First-principles data

Within PET-OMat-S (machine-learned potential), Cs2YAsSe (P-6m2) (+0.8% uniaxial strain along [11-20]) (remark: doubtful: it relaxed to a cell whose proportions differ from the given one's by over 8%; without LO-TO splitting) is found to have a maximum zone-center phonon frequency (no LO-TO splitting) of 222 1/cm. Within SCAN, W$_3$Ge$_2$Si$_4$ (Cm, No. 8) (external pressure of 8 GPa) is found to have an average DOS within approximately ±0.2 eV of the Fermi level of 0.082 states/eV per atom. Tl$_3$AsSe$_3$ (R3m, No. 160) was studied in MS2, where its volume equals 29 A^3/atom. As measured, Tl3AsSe3 (R3m) has a volume of 28.50 Å³/atom (diffraction). HfPdSe$_4$ (P2/m, No. 10) was studied in rev-vdW-DF2, where its shortest bond length from Hf to its first coordination sphere equals 2.652 Å and its longest Hf bond length in the first coordination shell equals 2.675 Å.